Simulation summary

Co2TiSi (Fm-3m) | B3LYP | formation energy per atom -0.6 eV per atom [experimental value: formation enthalpy -245.6 kJ/mol (powder, 298 K, high-temperature direct synthesis calorimetry)]
orthorhombic calcium silicon nitride | RPBE | formation energy per atom -1.0 eV per atom
inyoite (CaB₃O₃(OH)₅·4H₂O) | RPBE (remark: it relaxed far from the starting structure) | formation energy per atom -1.4 eV per atom
rutile nickel fluoride | r2SCAN+rVV10 | formation energy per atom -2.3 eV per atom [experimental value: formation enthalpy -157.2 kcal/mol (298 K)]
tantalum nickel sulfide (Cmcm) | DFT-r2SCAN | formation energy per atom -1.1 eV per atom
fluorite-type strontium chloride | BEEF-vdW, with its ensemble's spread | formation energy per atom -2.7 eV per atom [experimental value: formation enthalpy -828.4 kJ/mol, or -2.862 eV/atom (298 K)]
skutterudite rhodium triarsenide | SCAN | formation energy per atom -0.5 eV per atom
B2 RhGa | DFT-PBEsol | formation energy per atom -0.7 eV per atom [experimental value: formation enthalpy -146 kJ/mol (give or take 0.024, by direct synthesis calorimetry)]
Ag₇PbP₃S₁₂ (P2₁/c) | r2SCAN, corrected for spin-orbit coupling | formation energy per atom -0.3 eV per atom
rhombohedral SbI3 (R-3) | r2SCAN-L | formation energy per atom -0.4 eV per atom [experimental value: formation enthalpy -100 kJ/mol, or -0.26 eV per atom (at 298 K)]
red lead (P4₂/mbc) | r2SCAN0 | formation energy per atom -1.1 eV per atom [experimental value: formation enthalpy -718.6 kJ/mol (298 K, Kubaschewski thermochemical tables)]
hexagonal yttrium manganite (P6₃cm) | DFT-PBE | formation energy per atom -2.7 eV per atom
iron(II) oxide (Fm3̄m) | BEEF-vdW | formation energy per atom -0.9 eV per atom [experimental value: formation enthalpy -65.7 kcal/mol (298 K)]
Rb₂Cu₂TiS₄ (P4₂/mcm) | LAK | formation energy per atom -1.3 eV per atom
Ga2SnGeS6 (Fdd2) | DFT-PBE | formation energy per atom -0.5 eV per atom
sigma-phase Ta₂Al | DFT-r2SCAN | formation energy per atom -0.3 eV per atom [experimental value: formation enthalpy -34.2 kJ/mol (298 K, Knudsen effusion mass spectrometry)]
Na2SiO3 (Cmc21) | rVV10 | formation energy per atom -2.5 eV per atom [experimental value: formation enthalpy -1518.8 kJ/mol, or -2.6236 eV/atom (298 K)]
quartz-type gallium arsenate | vdW-DF-cx | formation energy per atom -1.5 eV per atom [experimental value: formation enthalpy -240.6 kcal/mol (298 K)]
Mn₃Ta₂O₈ (I4₁/a) | DFT-PBE | formation energy per atom -2.2 eV per atom
tetragonal KN3 (I4/mcm) | RPBE | formation energy per atom 0.0 eV per atom [experimental value: formation enthalpy -1.4 kJ/mol, or -0.00363 eV/atom (298 K)]
orthorhombic perovskite scandium aluminate | rev-vdW-DF2 | formation energy per atom -3.5 eV per atom
Ba(IO3)2·H2O (C2/c) | HSE06, corrected for spin-orbit coupling | formation energy per atom -1.0 eV per atom [experimental value: formation enthalpy -1296 kJ/mol for Ba(IO3)2(H2O) (monoclinic)]
Bi₂Hg₃S₂Cl₈ (C2/m) | DFT-r2SCAN | formation energy per atom -0.9 eV per atom
rutile SnO2 (P42/mnm) | DFT-r2SCAN | formation energy per atom -1.9 eV per atom [experimental value: formation enthalpy -138.8 kcal/mol (rutile)]
FLiBe (R3̄) | r2SCAN+D3 | formation energy per atom -3.3 eV per atom [experimental value: formation enthalpy -544.25 kcal/mol, or -3.3716 eV/atom (298 K)]
Pb7O4(BO3)Br3 (C2/c) | r2SCAN+rVV10, corrected for spin-orbit coupling | formation energy per atom -1.4 eV per atom
Ba₂GdInTe₅ (Cmc2₁) | r2SCAN0 | formation energy per atom -1.7 eV per atom
rhombohedral Bi2Se3 (R-3m), on the r2SCAN+rVV10 structure | RPA | formation energy per atom -0.4 eV per atom [experimental value: formation enthalpy -145.5 kJ/mol (298.15 K)]
rock-salt vanadium monoxide (Fm3̄m) | r2SCAN+U | formation energy per atom -2.1 eV per atom [experimental value: formation enthalpy -431.8 kJ/mol (face-centred cubic, 298 K)]
copper aluminum ditelluride (I4̄2d) | rVV10 | formation energy per atom -0.3 eV per atom
rock-salt niobium carbide (Fm3̄m) | MACE-MPA-0 (a learned potential that was trained on PBE), at its own relaxed structure and not DFT's | formation energy per atom -0.5 eV per atom [experimental value: formation enthalpy -138 kJ/mol (298 K)]
cesium manganese bromide (P6₃/mmc) | BLYP | formation energy per atom -1.3 eV per atom